DFT results

Task: estimate the SevenNet-l3i5 (machine-learned potential) result for RuNi3Si8 in P4/mmm (remark: without LO-TO splitting).
Answer: highest Γ-point phonon frequency 384 cm-1

Q: What does PET-MAD-S 1.6 (machine-learned potential) give for B5N3P2 in R3m (remark: without LO-TO splitting)?
A: The highest Γ-point phonon frequency is 1162 cm-1.

Q: What does DFT-PBE give for tetragonal zirconia (remark: without LO-TO splitting)?
A: The highest Γ-point phonon frequency is 621 cm-1.
Experimentally, it has a highest zone-centre phonon of 648 cm⁻¹ (tetragonal, powder, Raman spectroscopy).

Q: What does SevenNet-0 (machine-learned potential) give for CdHg5S6 in P1 (remark: without LO-TO splitting)?
A: The highest Γ-point phonon frequency is 339 cm-1.

Task: estimate the CHGNet 0.3.0 (machine-learned potential) result for Li2TiTeO6 in Pmm2 (remark: without LO-TO splitting).
Answer: highest Γ-point phonon frequency 756 cm-1

Q: What does PW91 give for CaF2-type cobalt disilicide (under 6 GPa) (remark: without LO-TO splitting)?
A: The highest Γ-point phonon frequency is 348 cm-1.

Q: What does SevenNet-l3i5 (machine-learned potential) give for Mn2Ni4HgSi in R-3m (remark: without LO-TO splitting)?
A: The highest Γ-point phonon frequency is 330 cm-1.

Q: What does GFN1-xTB (tight binding) give for SC16 GaAs in Pa-3 (at 1 GPa) (remark: without LO-TO splitting)?
A: The highest Γ-point phonon frequency is 234 cm-1.
Experimentally, GaAs (F-43m) at ambient pressure has a highest zone-centre phonon of 267.5 cm⁻¹ (zone-centre TO phonon).

Task: estimate the DFT-PBEsol result for PbGe3O8 in Cmmm (remark: without LO-TO splitting).
Answer: highest Γ-point phonon frequency 775 cm-1

Task: estimate the DFT-PBEsol result for Sn2SbI in P3m1 (remark: without LO-TO splitting).
Answer: highest Γ-point phonon frequency 137 cm-1

Q: What does MACE-MPA-0 (machine-learned potential) give for ErP2 in P6/mmm (remark: without LO-TO splitting)?
A: The highest Γ-point phonon frequency is 205 cm-1.

Task: estimate the EAM (force field) result for L10 iron palladium (remark: without LO-TO splitting).
Answer: highest Γ-point phonon frequency 243 cm-1

Task: estimate the DFT-PBEsol result for scandium tantalate in P-1 (uniaxially strained by +1.5% along [100]) (remark: without LO-TO splitting).
Answer: highest Γ-point phonon frequency 786 cm-1

Q: What does PET-OMAD-S (machine-learned potential) give for Hf4VTa5Si6 in P3 (remark: without LO-TO splitting)?
A: The highest Γ-point phonon frequency is 408 cm-1.

Q: What does DFT-r2SCAN give for half-Heusler LuPtBi in F-43m (remark: without LO-TO splitting)?
A: The highest Γ-point phonon frequency is 127 cm-1.

Task: estimate the DFT-PBE result for MgSiAs2 in R-3m (+3% biaxial strain in the (0001) plane) (remark: without LO-TO splitting).
Answer: highest Γ-point phonon frequency 278 cm-1

Q: What does PET-OMAD-S (machine-learned potential) give for In4AlP5 in Cm (remark: without LO-TO splitting)?
A: The highest Γ-point phonon frequency is 406 cm-1.

Q: What does DFT (LDA) give for HP3-silicon disulfide (remark: without LO-TO splitting)?
A: The highest Γ-point phonon frequency is 548 cm-1.
Experimentally, SiS2 (bulk chain structure of edge-sharing tetrahedra, Ibam) has a highest zone-centre phonon of 630 cm⁻¹ (Raman).

Q: What does SevenNet-l3i5 (machine-learned potential) give for TaNbAsP in Cm (remark: without LO-TO splitting)?
A: The highest Γ-point phonon frequency is 353 cm-1.

Task: estimate the PET-OMAD-S (machine-learned potential) result for InB2N3 in Cmc2_1 (biaxial ε_∥ = -0.75%, (100) plane) (remark: without LO-TO splitting).
Answer: highest Γ-point phonon frequency 1048 cm-1

Q: What does DFT-PBEsol give for Lu2GaAlO6 in R3 (remark: without LO-TO splitting)?
A: The highest Γ-point phonon frequency is 662 cm-1.

Task: estimate the DFT-PBE result for a 2D sheet of tungsten disulfide (in-plane ε_xx = ε_yy = +0.75%) (remark: without LO-TO splitting).
Answer: highest Γ-point phonon frequency 424 cm-1

Task: estimate the DFT-PBEsol result for Zn4Te3S in P-43m (-2.4% biaxial strain in the (001) plane, other dimensions held) (remark: without LO-TO splitting).
Answer: highest Γ-point phonon frequency 288 cm-1

Q: What does PET-MAD-S 1.6 (machine-learned potential) give for WMoO6 in Pmm2 (remark: without LO-TO splitting)?
A: The highest Γ-point phonon frequency is 948 cm-1.

Q: What does DFT-r2SCAN give for a 2D sheet of Ga2SeS (remark: without LO-TO splitting)?
A: The highest Γ-point phonon frequency is 351 cm-1.

Q: What does DFT-PBE give for rock-salt niobium carbide in Fm-3m (remark: without LO-TO splitting)?
A: The highest Γ-point phonon frequency is 518 cm-1.
Measurements on it find a zone-centre TO phonon of 17 THz (zone-centre optical mode, TO and LO not distinguished).

Task: estimate the GFN1-xTB (tight binding) result for GaAl3As4 in P-4m2 (remark: without LO-TO splitting).
Answer: highest Γ-point phonon frequency 364 cm-1

Q: What does PET-OMAD-S (machine-learned potential) give for ZrMoO4F2 in Pmmm (remark: without LO-TO splitting)?
A: The highest Γ-point phonon frequency is 897 cm-1.

Task: estimate the MACE-MPA-0 (machine-learned potential) result for Ru8GeSi7 in Cm (remark: without LO-TO splitting).
Answer: highest Γ-point phonon frequency 383 cm-1

Task: estimate the DFT-PBEsol result for CdHgS2 in P-4m2 (remark: without LO-TO splitting).
Answer: highest Γ-point phonon frequency 279 cm-1

Q: What does DFT-PBEsol give for In2GeSiO7 in Cm (remark: without LO-TO splitting)?
A: The highest Γ-point phonon frequency is 1060 cm-1.

Q: What does PET-OMat-S (machine-learned potential) give for Zr3Ta3Sb4 in Amm2 (remark: without LO-TO splitting)?
A: The highest Γ-point phonon frequency is 221 cm-1.